{"formula": "Ru3PtRh2", "sg": "P3m1", "case": "under biaxial strain of -1% in the (0001) plane", "xc": "LDA", "perpendicular strain ε⊥ along the (0001) normal [%]": 0.720}
{"formula": "NaInO2", "sg": "R-3m", "case": "+1.6% biaxial strain in the (0001) plane", "xc": "SevenNet-0 (machine-learned potential)", "total energy per atom referenced to zero strain [meV per atom]": 5.065, "mean in-plane stress (negative in compression) [GPa]": 3.845}
{"formula": "HfTaSi2", "sg": "Pmm2", "case": "at 2.5 GPa", "xc": "r2SCAN", "average DOS within approximately ±0.4 eV of the Fermi level [states/eV per atom]": 0.422}
{"formula": "Nb2VN3", "sg": "P-6m2", "xc": "WC", "computed VBM–CBM gap [eV]": 0.00}
{"formula": "ZrSiC2", "sg": "R3m", "case": "+4.5% biaxial strain in the (0001) plane, other dimensions held", "xc": "PBE", "total energy per atom referenced to zero strain [meV per atom]": 53.69, "mean in-plane stress (negative in compression) [GPa]": 12.93}
{"formula": "PtAu", "sg": "R-3m", "xc": "PBE", "bulk elastic modulus [GPa]": 189}
{"formula": "wurtzite AlN", "sg": "P63mc", "experiment": "band gap = 6.23 eV (wurtzite)", "xc": "HSEsol", "computed minimum vertical band gap [eV]": 5.364}
{"formula": "RbKCa2F6", "sg": "Fm-3m", "case": "uniaxially strained by +2% along [001]", "xc": "r2SCAN", "electron effective mass [m_0]": 0.54}
{"formula": "Li2SnTeO6", "sg": "R3", "xc": "SevenNet-l3i5 (machine-learned potential)", "formation energy [eV atom⁻¹]": -1.55}
{"formula": "K3Fe2F9", "sg": "P-62c", "xc": "r2SCAN", "computed Eg sampled on the k-grid (possibly larger than the full-zone gap, set to 0 when less than 0.1 eV) [eV]": 2.74}
{"formula": "BaSrF4", "sg": "P4/nmm", "case": "+0.5% biaxial strain in the (001) plane", "xc": "PBEsol", "low-frequency dielectric constant": 8.0}
{"formula": "TiCuAl2", "sg": "Pmn2_1", "xc": "PBEsol", "average DOS within approximately ±0.2 eV of the Fermi level [states/eV per atom]": 0.538}
{"formula": "HfTaC2", "sg": "R-3m", "xc": "r2SCAN", "average DOS within approximately ±0.2 eV of the Fermi level [states/eV per atom]": 0.265, "mean Fermi speed [10⁵ m/s]": 7.890}
{"formula": "W2MoO9", "sg": "Cmmm", "xc": "SevenNet-l3i5 (machine-learned potential)", "bulk elastic modulus [GPa]": 157}
{"formula": "Cd5HgTe6", "sg": "P3m1", "xc": "PET-OMat-S (machine-learned potential)", "elastic stiffness constant C44 [GPa]": 11.01}
{"formula": "WMoCo3Ru3", "sg": "P-6m2", "case": "at 20 gigapascals", "xc": "PBE", "lattice parameter a [Å]": 5.235, "c-axis lattice parameter [Å]": 4.137, "D_calc [g/cm^3]": 12.85, "nearest-neighbor distance averaged over all atoms [Å]": 2.549, "shortest Mo–neighbor distance in the first coordination shell [Å]": 2.552, "longest center-to-vertex distance in the Mo coordination polyhedron [Å]": 2.618}
{"formula": "Zr2TiC3", "sg": "P-3m1", "xc": "PBE", "D_calc [g/cm^3]": 6.106, "nearest-neighbor distance averaged over all atoms [Å]": 2.280, "lattice parameter a [Å]": 3.250, "c-axis lattice parameter [Å]": 7.919, "mean distance d_avg of the 6 nearest atoms from the Zr site [Å]": 2.324}
{"formula": "MgCdZn2Te4", "sg": "Cm", "case": "under biaxial strain of +0.75% in the (001) plane", "xc": "r2SCAN", "longest center-to-vertex distance in the Zn coordination polyhedron [Å]": 2.683, "perpendicular strain ε⊥ along the (001) normal [%]": -0.746}
{"formula": "Mo4Ag", "sg": "Fmmm", "case": "+1.5% uniaxial strain along [010]", "xc": "EAM (force field)", "volume per atom [Å³ per atom]": 16.2}
{"formula": "Sr2ZrTiO6", "sg": "Pmm2", "xc": "PBE", "formation energy [eV atom⁻¹]": -3.21}
{"formula": "ZrHfO4", "sg": "Cmmm", "xc": "PBEsol", "remark": "without LO-TO splitting", "highest Γ-point phonon frequency [1/cm]": 784}
{"formula": "Na4SeSO8", "sg": "F222", "case": "uniaxially strained by -3.6% along [100]", "xc": "r2SCAN", "electron effective mass [m_0]": 0.64}
{"formula": "ZnTe", "experiment": "volume = 28.08 Å³/atom (diffraction)", "xc": "PBE+D3", "volume per atom [Å³ per atom]": 28.9}
{"formula": "CuBiSbCl", "sg": "R3m", "case": "at 1 gigapascals", "xc": "PET-OMAD-S+D3(BJ) (machine-learned potential)", "volume per atom [Å³ per atom]": 26.2}
{"formula": "Ge4ScBi3Te10", "sg": "Pm", "xc": "r2SCAN0", "computed minimum vertical band gap [eV]": 1.774}
{"formula": "InBN2", "sg": "P3m1", "xc": "PBEsol", "electron effective mass [m_0]": 0.17}
{"formula": "orthorhombic NiGe", "case": "uniaxially strained by -0.75% along [100]", "experiment": "unstrained NiGe (Pnma): volume = 13.40 Å³/atom (diffraction)", "xc": "PBE", "volume per atom [Å³ per atom]": 13.7}
{"formula": "Pb2HfSnO6", "sg": "Pmm2", "case": "under biaxial strain of +2.4% in the (001) plane", "xc": "PBEsol", "volume per atom [Å³ per atom]": 14.3}
{"formula": "Cs2LiBiBr6", "sg": "Fm-3m", "case": "uniaxially strained by +0.5% along [111]", "xc": "PBE0@PBE", "computed VBM–CBM gap [eV]": 4.38}
{"formula": "GaAlP2", "sg": "P3m1", "case": "uniaxial [0001] strain of +1.6%, laterally clamped", "xc": "PBE", "nearest-neighbor distance averaged over all atoms [Å]": 2.389, "shortest P–neighbor distance in the first coordination shell [Å]": 2.386, "longest center-to-vertex distance in the P coordination polyhedron [Å]": 2.418}
{"formula": "AlB3N4", "sg": "Imm2", "case": "at 3 gigapascals", "xc": "PBE+D3(BJ)", "computed VBM–CBM gap [eV]": 2.95}
{"formula": "ferroelectric LiNbO3", "sg": "R3c", "experiment": "band gap = 4.0 eV (approximate value)", "xc": "PBEsol", "computed VBM–CBM gap [eV]": 3.47}